First-principles data

Within DFT-LDA, a fluorite-type CuAl₂(111) slab (No. 225) (16.5-Å-thick slab) is found to have a density of electronic states g(E) within roughly 0.2 eV on either side of the Fermi level of 0.423 states/eV per atom.

tantalum niobium sulfide (TaNb₃S₈) (No. 164) was studied in r2SCAN meta-GGA (remark: doubtful: it includes the strain energy of another functional's geometry), where its ΔE_f equals -1.15 eV atom⁻¹.

A 2D sheet of TiHfS₂Se₂ was studied in DFT (PBE), where its lattice constant a equals 3.601 Å, its lattice parameter b equals 6.229 Å and its thickness d from the bottommost to the topmost atom equals 3.028 Å.

Within DFT (PBEsol), GeBi₃SbTe₇ (No. 156) is found to have a computed max. energy gap near E_F of 0.421 eV and a computed energy gap between occupied and unoccupied states of 0.421 eV.

SnMg₄SiO₈ (No. 216) was studied in HSE06 hybrid DFT, where its computed band-gap energy equals 5.04 eV.

Within PET-OMat-S (machine-learned potential), KMgBi intermetallic (No. 129) is found to have a volume of 34.8 Å³ per atom.

Within DFT (PBE), a neutral selenium vacancy (site 2 of 4) in Hf₃SSe₄Te (No. 156) (periodic cell with 36 atoms) is found to have a density of electronic states g(E) within roughly 0.4 eV on either side of the Fermi level of 0.282 states/eV per atom.

Rb₃B₂Ta₃O₁₂ (No. 189) was studied in HSEsol, where its computed band-gap energy equals 4.01 eV.

Within DFT (PBEsol), bismuth on the tellurium site in silver aluminum telluride (AgAlTe₂) (No. 166) (1 of 14 replaced) is found to have a density of electronic states g(E) within roughly 0.4 eV on either side of the Fermi level of 0.376 states/eV per atom.

Within DFT (PBE), a GeSi₃(001) slab (No. 63) (3.9 Å thick hydrogen-passivated film) is found to have an electron affinity of 2.95 eV.

Within DFT-LDA, a neutral aluminum vacancy (site 2 of 2) in gallium aluminum nitride (GaAl₂N₃) (No. 186) (periodic cell with 48 atoms) (remark: doubtful: the moment doesn't fit the electron count, so bands are partly filled on this k-mesh) is found to have a computed max. energy gap near E_F of 2.288 eV and a computed energy gap between occupied and unoccupied states of 0.000 eV. In experiments on GaAl2N3 (alloy, P63mc), the band gap is 4.87 eV (film, optical transmittance and reflectance).

A (10-10)-oriented surface of potassium aluminum molybdenum oxide (KAlMo₂O₈) (No. 164) (9.7-Å-thick slab) was studied in DFT (PBEsol), where its ionisation energy equals 6.36 eV.

BaMg2 (P63/mmc) was studied in DFT (PBEsol), where its computed band-gap energy equals 0.00 eV.

Rb₄F₂BrCl (No. 83) was studied in SevenNet-0 (machine-learned potential), where its G_Hill equals 4.89 GPa, its VRH-averaged elastic modulus E equals 13.18 GPa and its highest Γ-point phonon frequency of the simulation cell equals 218.3 cm⁻¹.

rucklidgeite (Bi₂PbTe₄) was studied in rev-vdW-DF2, where its volume equals 34.7 Å³ per atom.

Bi₂ScSbTe₆ (No. 8) was studied in PET-MAD-S 1.6+D3(BJ) (machine-learned potential), where its wavenumber of the lowest-lying optical phonon at the Brillouin zone centre (negative if imaginary) equals 36.20 cm⁻¹.

tin fluoride (SnF₄) (No. 139) was studied in r²SCAN+D3(BJ), where its ΔE_f equals -2.64 eV atom⁻¹. In the lab, it shows a formation enthalpy of -1188 kJ/mol (298.15 K).

Within DFT-LDA, RuCoNiAl intermetallic (No. 216) is found to have a computed band-gap energy of 0.00 eV.

A neutral titanium vacancy in a sheet of titanium selenide (TiSe₂) (36-atom cell, Ti-rich growth conditions) was studied in r2SCAN meta-GGA (remark: doubtful: it includes the strain energy of another functional's geometry), where its defect formation enthalpy ΔH_f equals 6.62 eV.

In4AlGa3S2Se6 (P3m1) was studied in B3LYP, where its computed band-gap energy equals 1.58 eV.

A sheet of HfS2 was studied in MS2, where its ionisation energy equals 6.70 eV.

Within PBE+D3(BJ), indium on the hafnium site (site 5 of 5) in Hf₅Se₆Te₄ (No. 156) (x_In = 20%) is found to have a density of electronic states g(E) within roughly 0.4 eV on either side of the Fermi level of 0.258 states/eV per atom.

Within DFT (PBE), a (110)-oriented surface of zinc selenide (ZnSe) (11.9-Å-thick slab) (remark: doubtful: it includes the strain energy of another functional's geometry) is found to have a surface energy σ of 0.31 J/m2. When the (110) surface of ZnSe (F-43m) is measured, the surface energy is 0.6 J/m² ((110) face, fracture energy, fracture experiments).

Within DFT (PBEsol), the (010) surface of AlH3 (Pnnm) (7.3 Å film) (remark: doubtful: the cells may differ in a second way, such as a distortion that only some of them made, so their differences needn't come from the stated change) is found to have a surface energy σ of 0.27 J/m2.